First-principles data

[PBE+U] inverse spinel TiCo2O4 (space group Imma): net magnetic moment μ = 0.00 Bohr magnetons per atom
[HSE06@PBE] W3MoSe6Te2 (space group Pmm2), +1% uniaxial strain along [001]: theoretical energy band gap = 1.15 eV
[MEAM (force field)] Pd5Al3 (space group Pbam), -3% biaxial strain in the (010) plane: volume per atom = 13.1 A^3/atom
[PBE] ordered Sn0.75Ge0.25O2 (space group P2), -1% uniaxial deformation along [010]: volume per atom = 11.9 A^3/atom
[PBEsol] Ge2BiSb3Te8 (space group Pm) (remark: doubtful: the gap is so narrow that the bands may be crossed or inverted): theoretical direct band gap = 0.123 eV
[PBEsol] ScGeSbTe4 (space group Cmme) (remark: doubtful: it includes the strain energy of another functional's geometry): formation energy = -0.37 eV atom⁻¹
[PET-OMAD-S (machine-learned potential)] MgSiAs2 (space group Pna21): arithmetic mean of the Voigt and Reuss shear moduli = 25.53 GPa, Hill-averaged Young's modulus = 66.99 GPa, Poisson's ratio from the Hill-averaged bulk and shear moduli = 0.312, polycrystalline longitudinal elastic wave velocity vl = 5.113 km/s, aggregate shear-wave velocity VS = 2.672 km/s, θD from the mean sound velocity = 310.8 K
[MACE-MPA-0 (machine-learned potential)] LuNbS4 (space group I-4m2), at 3 GPa: volume per atom = 22.5 A^3/atom
[HSE06] ZrBi2PbO6 (space group R3), R3 configuration, 40% heteroatomic pairs: theoretical energy band gap = 3.17 eV
[r²SCAN] Fe4NiMgO8 (space group R3m): net magnetic moment μ = 1.57 Bohr magnetons per atom; vs observed: Fe4NiMgO8 (alloy, Fd-3m): saturation moment per atom 0.2132 μB (nanostructure, 5 K, SQUID saturation magnetization)
[r²SCAN] ordered Sc0.5In0.5N (space group C2/m) (remark: doubtful: it includes the strain energy of another functional's geometry): formation energy = -1.02 eV atom⁻¹
[PBE] Cd5MgS6 (space group Cm): volume per atom = 25.5 A^3/atom